Simulation summary

Q: What does HSE06 hybrid DFT give for Ge substituting for Sb in Ti4C2SbP (P-6m2) (1 in 4)?
A: The density of states within about 0.4 eV of the Fermi energy is 0.348 states/eV per atom.

Task: estimate the HSE06 hybrid DFT result for a neutral vacant phosphorus site (VP) (site 2 of 2) in In8N3P2As3 (Pm) (32-site supercell, all Δμ = 0 relative to the elemental phases) (remark: doubtful: it includes the strain energy of another functional's geometry).
Answer: defect formation energy 1.34 eV

Q: What does rev-vdW-DF2 give for Ga2Te4S (C2/m)?
A: The compression modulus is 22 GPa.

Q: What does HSE06 hybrid DFT give for a PdZrSc2(110) slab (P4/mmm) (11.6 Å thick film)?
A: The calculated band gap Eg is 0.00 eV.

Task: estimate the vdW-DF2 result for a WNbHfC3(11-20) slab (P3m1) (9.5 Å thick film) (remark: doubtful: it includes the strain energy of another functional's geometry).
Answer: surface energy 2.44 J m⁻²

Experiment gives AlSb (F-43m) a volume of 28.86 Å³/atom (diffraction).
Task: estimate the PET-OMat-S (machine-learned potential) result for aluminum antimonide (AlSb) (P4_2/mnm).
Answer: volume 31.9 Å³ per atom

Task: estimate the r2SCAN meta-GGA result for a GaV5Ge2(101) slab (I4/mcm) (10.6 Å thick film).
Answer: surface energy 2.11 J m⁻²

Task: estimate the r2SCAN meta-GGA result for a neutral carbon interstitial defect (C_i) in GaSc3 (Pm-3m) (32 atoms per supercell).
Answer: density of states within about 0.4 eV of the Fermi energy 1.161 states/eV per atom

Q: What does r2SCAN meta-GGA give for Zn2HgS2Se (P3m1)?
A: The formation energy is -0.67 eV per atom.

Q: What does DFT (PBEsol) give for CoCrV2 (P4/mmm)?
A: The formation energy is -0.13 eV per atom.

Q: What does AM05 give for hydrogen replacing oxygen (HO) in Zr3O (P6_322) (substitution level 1/6)?
A: The density of states within about 0.4 eV of the Fermi energy is 0.757 states/eV per atom.

Task: estimate the SevenNet-l3i5 (machine-learned potential) result for a neutral Al vacancy (4-fold site) in CePtAl4Ge2 (R-3m) (32-atom cell, from the pure elements).
Answer: defect formation energy 1.46 eV

Task: estimate the HSE06 hybrid DFT result for Ge substituting for Bi (site 2 of 2) in SrBi2ZrO6 (R3) (1 in 8).
Answer: calculated maximum gap around the Fermi energy 2.127 eV, calculated energy gap between occupied and unoccupied states 2.127 eV, net spin magnetisation per cell 1 Bohr magnetons and highest spin magnetic moment among all atomic sites 0.136 Bohr magnetons

Q: What does HSE06 hybrid DFT give for an ordered Rb0.5K0.5ZnP(11-20) slab (P-3m1) (8.1 Å thick film)?
A: The surface energy is 0.47 J m⁻².

Task: estimate the DFT (PBEsol) result for Sn15BeMn8 (Imm2).
Answer: density of states within about 0.4 eV of the Fermi energy 0.606 states/eV per atom, spin polarization near the Fermi level -25.56 % and highest spin magnetic moment among all atomic sites 2.247 Bohr magnetons

Task: estimate the mBEEF result for potassium replacing barium (KBa) in Al3MnBa (Pm-3m) (substitution level 1/8).
Answer: density of states within about 0.4 eV of the Fermi energy 0.396 states/eV per atom

Q: What does rev-vdW-DF2 give for neutral antisite zirconium on the magnesium sublattice (ZrMg) (14-fold site) in Cu4ZrMg3 (R-3m) (32 atoms per supercell)?
A: The density of states within about 0.4 eV of the Fermi energy is 0.477 states/eV per atom.

Task: estimate the DFT (PBEsol) result for Ti2C (P-3m1).
Answer: density of states within about 0.2 eV of the Fermi energy 0.759 states/eV per atom and average Fermi velocity 2.461 10⁵ m/s

Q: What does DFT-LDA give for the (110) surface of NaCaP (F-43m) (19.0 Å film) (remark: doubtful: it includes the strain energy of another functional's geometry)?
A: The surface energy is 0.68 J m⁻².

Q: What does DFT (PBEsol) give for Pt2In3 (C2/m)?
A: The volume is 19.8 Å³ per atom.

Q: What does PET-MAD-S 1.6 (machine-learned potential) give for VZrHf2N4 (R3m) (remark: without LO-TO splitting)?
A: The highest optical phonon frequency at Γ is 590 1/cm.

Task: estimate the SG4 result for a neutral vacant strontium site (VSr) (next to 4 Ag and 3 Ga) in GaAgSr2 (P2_1/m) (32-site supercell, all Δμ = 0 relative to the elemental phases) (remark: doubtful: it includes the strain energy of another functional's geometry).
Answer: defect formation energy 2.10 eV

Task: estimate the r2SCAN+SOC result for SnSi3C (R3m).
Answer: density of states within about 0.2 eV of the Fermi energy 0.123 states/eV per atom

Task: estimate the HSE06 hybrid DFT result for Pd substituting for Ru in Ru2B3 (P63/mmc) (1 in 16) (remark: doubtful: the cell isn't fully relaxed).
Answer: energy of substitution 2.17 eV

Q: What does MS-B86bl give for a Fe4YSi2(100) slab (P4_2/mnm) (3.5 Å thick film) (remark: doubtful)?
A: The spin polarization near the Fermi level is -6.13 %.

As measured, CuPS3 (P42/mnm) has a band gap of 2.2 eV (298 K, UV-vis diffuse reflectance).
Task: estimate the r2SCAN meta-GGA result for CuPS3 (P4_2/mnm).
Answer: calculated maximum gap around the Fermi energy 1.405 eV and calculated energy gap between occupied and unoccupied states 1.405 eV

Q: What does r2SCAN meta-GGA give for a neutral vacant nitrogen site (VN) (next to 3 Al and 1 Nb) in AlNb3C2N2 (P3m1) (32 atoms per supercell)?
A: The density of states within about 0.4 eV of the Fermi energy is 0.455 states/eV per atom.

Task: estimate the r2SCAN meta-GGA result for an AlTiLaGe2(100) slab (I-4m2) (10.2 Å thick film).
Answer: E_vac − EF 4.04 eV

Task: estimate the vdW-DF-cx+U+SOC result for CdI2-type cobalt dibromide.
Answer: magnetic moment per atom 1.00 μ_B/atom

Task: estimate the HSE06+D3(BJ) result for neutral antisite tellurium on the sulfur sublattice (TeS) (site 3 of 7) in ordered TaWS3.5Te0.5 (P3m1) (36 atoms per supercell).
Answer: density of states within about 0.4 eV of the Fermi energy 0.379 states/eV per atom

Q: What does HSE06 hybrid DFT give for Co2AlSi2 (P-3m1)?
A: The density of states within about 0.4 eV of the Fermi energy is 0.244 states/eV per atom.

Task: estimate the HSE06+D3(BJ) result for tellurium replacing selenium (TeSe) in TaHfS2Se2 (P-3m1) (substitution level 1/8).
Answer: density of states within about 0.4 eV of the Fermi energy 0.273 states/eV per atom